Simulation summary

Nb2 O7 Sr2 in Cmc2<sub>1</sub> / DFT (r2SCAN) / mean atomic volume: 13.9 Å³ per atom [experiment: volume 13.58 Å³/atom (diffraction)]
Au1 In6 Pd4 in P4/mmm / DFT (PBE) / formation energy from the elements: -0.40 eV/atom